DFT results

With r2SCAN+rVV10, we obtain for Co2Ni4Pt3 (C2/m, monoclinic) a magnetic moment per atom of 0.9 μB per atom.
Calculations on Co2Fe9Mo3 (Amm2, orthorhombic) with r2SCAN meta-GGA (remark: doubtful) yield a magnetic moment per atom of 1.8 μB per atom.
With DFT (PBEsol), we obtain for CoCu4Ni (R-3m, rhombohedral) a magnetic moment per atom of 0.3 μB per atom.
With HSE06 hybrid DFT, we obtain for the (001) surface of Cr4AlTe8 (F-43m) (16.6 Å film) a magnetic moment per atom of 0.9 μB per atom.
With HSE06 hybrid DFT, we obtain for a film with its surfaces parallel to the (101) planes of CoIn2 (~8 Å thick, outermost Co replaced by Ir) a magnetic moment per atom of 0.3 μB per atom.
With r2SCAN meta-GGA, we obtain for MnFe3Co3 (Fmm2) a magnetic moment per atom of 2.5 μB per atom.
Calculations on the Cu4MnSe4 (001) surface (I-42m, tetragonal) (t_film = 11.1 Å) with r2SCAN meta-GGA yield a magnetic moment per atom of 0.3 μB per atom.
With DFT (PBEsol), we obtain for the yttrium chromite (001) surface (Pnma, orthorhombic) (t_film = 5.2 Å) (remark: not the ground state) a magnetic moment per atom of 0.6 μB per atom.
With DFT-LDA, we obtain for the Mn4P2U (001) surface (P42/mnm, tetragonal) (t_film = 3.6 Å) a magnetic moment per atom of 0.2 μB per atom.
With r2SCAN meta-GGA, we obtain for the Ni4Pd3 (11-20) surface (R3m, rhombohedral) (t_film = 3.9 Å) a magnetic moment per atom of 0.7 μB per atom.
With DFT (PBEsol), we obtain for the Fe3Si4 (010) surface (C2/m, monoclinic) (t_film = 9.0 Å) (remark: doubtful: the cells may be in different spin or electronic states, so their differences needn't come from the stated change) a magnetic moment per atom of 0.3 μB per atom.
Calculations on the CCrNZr (11-20) surface (R3m, rhombohedral) (t_film = 6.3 Å) with HSE06 hybrid DFT (remark: not the ground state) yield a magnetic moment per atom of 0.5 μB per atom.
Calculations on the (10-10) surface of Rh2Co (P-3m1) (6.8 Å film) with r2SCAN meta-GGA yield a magnetic moment per atom of 1.1 μB per atom.
Calculations on the GdKO3Pd (100) surface (C2/m, monoclinic) (t_film = 18.8 Å) with TASK yield a magnetic moment per atom of 1.2 μB per atom.
Calculations on the Ag2Au8Cr (001) surface (P-1, triclinic) (t_film = 7.6 Å) with DFT (PBEsol) (remark: not the ground state) yield a magnetic moment per atom of 0.4 μB per atom.
Calculations on a film with its surfaces parallel to the (100) planes of Ge2Mn2Zr (film thickness ~8 Å, plane indexed on the ordered lattice, Ti replacing the outermost Mn atoms) with r2SCAN meta-GGA (remark: doubtful) yield a magnetic moment per atom of 0.3 μB per atom.
With rev-vdW-DF2, we obtain for CrHfS2Te2 (P2/m, monoclinic) a magnetic moment per atom of 0.4 μB per atom.
With DFT-LDA, we obtain for WTi2S6 (P-31m) a magnetic moment per atom of 0.0 μB per atom.
Calculations on the (110) surface of HfTaMn2 (P4/mmm) (6.5 Å film) with DFT (PBEsol) (remark: doubtful) yield a magnetic moment per atom of 0.6 μB per atom.
With r2SCAN meta-GGA, we obtain for a two-dimensional structure of Mn3Te8V (R-3m, rhombohedral) (2 layers thick) a magnetic moment per atom of 0.9 μB per atom.
Calculations on the Ca2FeMoO6 (010) surface (P21/c, monoclinic) (t_film = 5.5 Å) with r2SCAN meta-GGA yield a magnetic moment per atom of 0.4 μB per atom.
Calculations on the Co3FePd2 (10-10) surface (P-3m1, trigonal) (t_film = 9.1 Å) with r2SCAN meta-GGA yield a magnetic moment per atom of 1.6 μB per atom.
With HSE06 hybrid DFT, we obtain for the Cd4FeOSe4 (100) surface (I-4, tetragonal) (t_film = 9.1 Å) a magnetic moment per atom of 0.4 μB per atom.
With PBEsol+SOC, we obtain for the (010) surface of Rb2TiF5 (Immm) (6.3 Å film) a magnetic moment per atom of 0.1 μB per atom.
Calculations on CoF8Mg3 (C2/m, monoclinic) with HSE06 hybrid DFT yield a magnetic moment per atom of 0.2 μB per atom.
With DFT (PBEsol), we obtain for a film with its surfaces parallel to the (110) planes of Cu2GdIn (~9 Å thick, outermost Gd replaced by Hf) a magnetic moment per atom of 0.9 μB per atom.
Calculations on the Cu2GaMn (110) surface (Fm-3m, cubic) (t_film = 4.1 Å) with r2SCAN meta-GGA yield a magnetic moment per atom of 1.1 μB per atom.
Calculations on the (010) surface of Fe3B (Pnma) (16.3 Å film) with HSE06 hybrid DFT yield a magnetic moment per atom of 2.0 μB per atom.
Calculations on the Au2MgMn (110) surface (P4/mmm, tetragonal) (t_film = 4.5 Å) with mBEEF yield a magnetic moment per atom of 1.2 μB per atom.
Calculations on the O7Ti2V2 (010) surface (P-1, triclinic) (t_film = 15.0 Å) with HSE06 hybrid DFT yield a magnetic moment per atom of 0.4 μB per atom.
With DFT (PBEsol), we obtain for AlFeMnV (F-43m, cubic) a magnetic moment per atom of 0.2 μB per atom. Measurements on it find a saturation moment per atom of 0.21 μB (quaternary Heusler with Fe/Mn disorder, 3 K, isothermal magnetization).
With r2SCAN meta-GGA, we obtain for Ge2Mn2Pr (I4/mmm, tetragonal) a magnetic moment per atom of 2.1 μB per atom. In experiments on it, the saturation moment per atom is 0.78 μB (ThCr2Si2 type, powder, 4.2 K, at 20 kOe, Faraday method).